DFT results

mBEEF gives the (101) surface of PtPd2Al (space group I4/mcm) (8.9 Å film) (remark: doubtful: it includes the strain energy of another functional's geometry) a surface energy γ of 1.56 J m⁻².
DFT (PBEsol) gives CrFePt6 (space group No. 123) a ΔEf of -0.20 eV/atom.
r2SCAN meta-GGA predicts that the (001) surface of Ti3Ni (space group No. 63) (4.1 Å film) has a calculated energy gap of 0.00 eV.
GAM predicts that the (010) surface of RbCl2F (space group No. 8) (4.6 Å film) has a valence band maximum below the vacuum level of 6.60 eV.
HSE06 hybrid DFT predicts that a neutral Mg vacancy (site 1 of 2) in Mg2Pb2SnS5 (space group No. 160) (30-atom cell) has a mean outward relaxation of the nearest neighbours around the defect of 0.221 Å and a greatest distance moved by any host atom of 0.330 Å.
r2SCAN meta-GGA predicts that YC (space group C2/m) has a unit cell dimension a of 12.37 Å, a b of 3.524 Å, a c of 8.899 Å, a density of 4.596 g cm⁻³, an average nearest-neighbor distance of 1.903 Å and a β angle of the conventional unit cell of 131.2 deg.
HSE06 hybrid DFT predicts that a (110) film of AuAg4 (about 9 Å thick ({210} on the underlying cubic axes), with Pd for the outermost Ag) has a calculated energy gap of 0.00 eV.
rVV10 predicts that WMo3Se4Te4 (space group No. 8) has an atomic volume of 23.8 Å3/atom.
DFT (PBEsol) predicts that the (10-10) surface of Mg2FeGa3 (space group No. 194) (13.5 Å film) has a net magnetization of 0.19 μB per atom.
PET-OMAD-S+D3(BJ) (machine-learned potential) gives BeCd4Se4S (space group I-4) an atomic volume of 23.9 Å3/atom.
HLE17 predicts that GdCd3 (space group No. 194) has a net magnetization of 1.83 μB per atom.
r2SCAN meta-GGA predicts that Au5Ag4In3 (space group No. 8) has a unit cell dimension a of 14.15 Å, a b of 3.401 Å and a c of 10.62 Å.
PET-OMAD-S (machine-learned potential) predicts that V3N2 (space group No. 167) has a C44 of 106.2 GPa, a Voigt-Reuss-Hill Poisson ratio ν_VRH of 0.326, an isotropic aggregate VP of 8.068 km s⁻¹, a transverse sound velocity vt of the polycrystalline aggregate of 4.097 km s⁻¹ and an elastic Debye temperature θD of 645.6 K.
r2SCAN meta-GGA gives the (0001) surface of Ca3Mg4 (space group No. 176) (13.6 Å film) an average nearest-neighbor distance of 3.327 Å, a height difference between the highest and lowest nuclei in the film of 11.15 Å and a minimum interatomic distance of 3.203 Å.
WC predicts that MgRhZn (space group No. 107) has a DOS near EF (about ±0.4 eV) of 0.295 states/eV per atom.
PET-OMat-S (machine-learned potential) gives neutral antisite Rh on the Ti sublattice in Ti3Rh2In3 (space group No. 189) (24-atom cell, from the pure elements) a defect formation enthalpy ΔHf of 0.87 eV.
HISS gives a substitutional In impurity at the Ge site (next to 1 Ge and 3 P) in Ge3AsP2 (space group No. 12) (1 in 18) (remark: doubtful) a total spin magnetic moment of the cell of 1 μB.
DFT (PBEsol) gives Ge substituting for Fe in L10 NiFe (space group P4/mmm) (1 in 16) a substitution energy of -0.68 eV.
HISS+SOC predicts that the (010) surface of Rb2SnZn2Te4 (space group C2/m) (8.9 Å film) has a valence band maximum below the vacuum level of 4.51 eV.
r²SCAN+SOC gives a substitutional S impurity at the P site in BaYP2O8 (space group No. 164) (1 in 6) a DOS near EF (about ±0.4 eV) of 0.664 states/eV per atom.
HSEsol gives neutral antisite Ga on the In sublattice (site 1 of 3) in In5Ga2As7 (space group No. 119) (28-atom cell) a calculated widest gap in the density of states around EF of 0.345 eV and a calculated gap between the highest occupied and lowest unoccupied levels of 0.345 eV.
DFT-LDA predicts that L12 CoNi3 (space group No. 221) has a DOS near EF (about ±0.4 eV) of 1.471 states/eV per atom, a spin polarization near EF of -67.70 % and a maximum local spin moment of 1.622 μB. Measurements on CoNi3 (alloy, Fm-3m) find an ordered moment of 1.9 μB (for Co, neutron diffuse scattering).
DFT-LDA predicts that a (001) film of YMnGe (about 14 Å thick (on the ordered crystal's own axes), with La for the outermost Y) has an E_vac − EF of 2.63 eV.
SevenNet-0 (machine-learned potential) predicts that a neutral O vacancy in Ru2BiO6 (space group No. 162) (27-atom cell, from the pure elements) has a defect formation enthalpy ΔHf of 2.08 eV.
MACE-MPA-0 (machine-learned potential) gives Sc5SiSeS4 (space group No. 12) a polycrystalline shear modulus in the Voigt-Reuss-Hill approximation of 50.38 GPa, an isotropic Young's modulus in the Voigt–Reuss–Hill (VRH) scheme of 121.5 GPa, an ω_max(Γ) of the simulation cell of 351.2 cm-1, a mixing enthalpy with respect to C2/m Sc5SiSe5 and C2/m Sc5SiS5 of -2.466 meV/atom, a Voigt-Reuss-Hill Poisson ratio ν_VRH of 0.206 and an isotropic aggregate VP of 6.276 km s⁻¹.
SevenNet-l3i5 (machine-learned potential) predicts that NiAg5Au2In16 (space group No. 23) has a ΔEf of -0.09 eV/atom.
HISS gives a neutral O interstitial in VTaO4 (space group No. 13) (24-atom cell) (remark: doubtful) a calculated widest gap in the density of states around EF of 2.638 eV.
optPBE-vdW predicts that Ca4La4Ag16Si15Ge (space group No. 107) has a DOS near EF (about ±0.4 eV) of 0.288 states/eV per atom.
HSEsol gives the (100) surface of Rb3O4F (space group No. 139) (10.1 Å film) a calculated energy gap of 0.00 eV.
mBEEF gives the (11-20) surface of LiAuH2 (space group R-3m) (11.0 Å film) a valence band maximum below the vacuum level of 5.11 eV.
HSEsol+SOC gives the (110) surface of ScZrRuAg (space group No. 99) (9.0 Å film) (remark: doubtful: it includes the strain energy of another functional's geometry) a surface energy γ of 1.64 J m⁻².
LDA (VWN) predicts that a (010) film of VNi2Ge (about 8 Å thick (on the ordered crystal's own axes), with Co for the outermost Ni) has a DOS near EF (about ±0.2 eV) of 0.993 states/eV per atom.